{"formula": "Cu2HgSnSeS3", "sg": "Cm", "xc": "Boltzmann equation in r²SCAN", "ratio of coherence conductivity κc to total lattice thermal conductivity κL at 300 K (BTE with the r2SCAN functional) [%]": 5.72, "r2SCAN BTE mode-averaged phonon linewidth normalized by frequency at 300 K [%]": 3.74}
{"formula": "CuGa2AsSe2", "sg": "No. 119", "case": "temperature: 300", "xc": "HSE", "lattice thermal conductivity along the most conductive direction at 300 K from the Boltzmann transport equation with HSE06 [W m-1 K-1]": 9.78, "isotopically pure mean κL at 300 K (HSE06, BTE) [W m-1 K-1]": 8.73, "four-phonon scattering fraction for heat-carrying phonons at 300 K (BTE, HSE06) [%]": 13.5, "phonon mean free path at 50% cumulative lattice thermal conductivity at 300 K (BTE, HSE06) [nm]": 123.9, "HSE06 lattice thermal conductivity in the a direction at 300 K from the phonon BTE [W m-1 K-1]": 9.78, "κph,b (300 K, HSE06 BTE) [W m-1 K-1]": 9.78}
{"formula": "perovskite SrIrO3", "sg": "Pnma", "xc": "r²SCAN", "bulk modulus B0 [GPa]": 189, "lab value": "bulk modulus = 187.1 GPa"}
{"formula": "Cu2In2Se3S", "sg": "No. 5", "xc": "HSE", "net spin moment [μB per atom]": 0.0}
{"formula": "yttrium bismuth telluride Y4BiTe3", "sg": "No. 166", "xc": "r²SCAN+D4", "bulk modulus B0 [GPa]": 65}
{"formula": "zinc vanadium nitride Zn2VN3", "sg": "No. 36", "xc": "r²SCAN+rVV10", "mean atomic volume [Å³/atom]": 11}
{"formula": "LuZr2N3", "sg": "P-3m1", "xc": "r²SCAN", "net spin moment [μB per atom]": 0.0}
{"formula": "hafnium nitride HfN", "sg": "No. 194", "xc": "r²SCAN", "calculated density [g cm⁻³]": 13.77, "atomisation energy per atom [eV atom⁻¹]": 7.56, "density of states at the Fermi energy [per eV per atom]": 0.10, "lab value": "HfN (NaCl type, Fm-3m): density = 13.8 g/cm³ (X-ray density), cohesive energy = 7.99 eV per atom"}
{"formula": "magnesium vanadium oxide Mg3V2O8", "sg": "No. 166", "case": "(11-20) surface plane", "xc": "r²SCAN", "surface energy per unit area [J m-2]": 1.2}
{"formula": "Cu5Cr2O10", "sg": "P-1", "xc": "r²SCAN+U", "phonon mean free path at 50% cumulative lattice thermal conductivity at 300 K (BTE, r2SCAN+U) [nm]": 31.0, "four-phonon scattering fraction for heat-carrying modes at 300 K from the Boltzmann transport equation with r2SCAN+U [%]": 19.0}
{"formula": "titanium germanide Ti2Ge", "sg": "No. 140", "xc": "r²SCAN", "bulk modulus B0 [GPa]": 139}
{"formula": "Cs2AgNbSe4", "sg": "Fddd", "xc": "Boltzmann equation in r²SCAN", "ratio of coherence conductivity κc to total lattice thermal conductivity κL at 300 K (BTE with the r2SCAN functional) [%]": 25.20, "κph anisotropy ratio (max/min, 300 K, r2SCAN-BTE)": 2.42, "lattice thermal conductivity along the least conductive direction at 300 K (r2SCAN) [W m-1 K-1]": 0.228, "r2SCAN BTE mode-averaged phonon linewidth normalized by frequency at 300 K [%]": 5.90, "average lattice thermal conductivity at 300 K from the Boltzmann transport equation with r2SCAN [W m-1 K-1]": 0.34}
{"formula": "intermetallic LiSrCd4", "sg": "No. 191", "xc": "r²SCAN, with independent particles", "k (film, λ = 248 nm)": 1.77, "optical constant n of the film at a wavelength of 248 nm": 0.85}
{"formula": "intermetallic Ti2Pt3", "sg": "No. 63", "xc": "r²SCAN, from the Fermi surface", "mean free-carrier plasma frequency ωpl [eV]": 3.41}
{"formula": "tin oxide Sn2O3", "sg": "No. 148", "xc": "r²SCAN+rVV10", "computed band gap Eg [eV]": 2.6}
{"formula": "ZrSe2", "sg": "P-3m1", "xc": "Boltzmann equation in r²SCAN+rVV10", "ratio of coherence conductivity κc to total lattice thermal conductivity κL at 300 K (BTE with the r2SCAN functional) [%]": 1.00, "κph anisotropy ratio (max/min, 300 K, r2SCAN-BTE)": 4.97, "smallest principal value of the lattice thermal conductivity tensor at 300 K from the Boltzmann transport equation with r²SCAN [W m-1 K-1]": 2.21, "r2SCAN BTE mode-averaged phonon linewidth normalized by frequency at 300 K [%]": 1.80, "mean phonon thermal conductivity κph at 300 K calculated using r2SCAN with van der Waals corrections [W m-1 K-1]": 8.06}
{"formula": "Gd3Sb5O12", "sg": "I-43m", "xc": "r²SCAN", "G [GPa]": 45, "tensile modulus [GPa]": 110}
{"formula": "Pr4Ge2I3", "sg": "P-3m1", "xc": "linear response in r²SCAN", "λe-ph": 0.24}
{"formula": "magnesium cadmium telluride MgCd2Te3", "sg": "No. 9", "xc": "HSE", "absolute Raman efficiency of the dominant line above 50 cm⁻¹ at the HSE06 level [10⁻⁹ per cm and steradian]": 114.9, "HSE06 differential Raman cross section per unit volume summed over all non-LO lines above 50 cm⁻¹ [10⁻⁹ per cm and steradian]": 481.7, "fraction of the total integrated Raman intensity in the strongest peak (HSE06) [%]": 24, "highest Γ-point phonon frequency without LO–TO splitting (HSE06) [cm⁻¹]": 252}
{"formula": "zinc-blende GeSi", "sg": "F-43m", "xc": "r²SCAN", "maximum directional lattice thermal conductivity at 300 K from the Boltzmann transport equation with r2SCAN [W m-1 K-1]": 135.15}
{"formula": "Ba8Zr3Sb4O24", "sg": "No. 139", "xc": "HSE", "calculated density [g cm⁻³]": 6.57, "E_hull (compound itself excluded from the hull) [meV atom⁻¹]": -21}
{"formula": "calcium cobalt nitride CaCoN", "sg": "No. 131", "case": "(101) surface plane", "xc": "r²SCAN", "surface energy per unit area [J m-2]": 1.4}
{"formula": "magnesium gold indium selenide MgAuInSe3", "sg": "No. 8", "xc": "G0W0 from r²SCAN (with r²SCAN's spin-orbit coupling added)", "computed lowest direct G₀W₀ quasiparticle gap including SOC [eV]": 0.56, "computed difference between the direct and fundamental band gaps (G0W0+SOC) [eV]": 0.01}
{"formula": "intermetallic Mg5Sn2", "sg": "No. 136", "xc": "r²SCAN+rVV10, with independent particles", "k (film, λ = 193 nm)": 1.78, "optical constant n of the film at a wavelength of 193 nm": 0.31}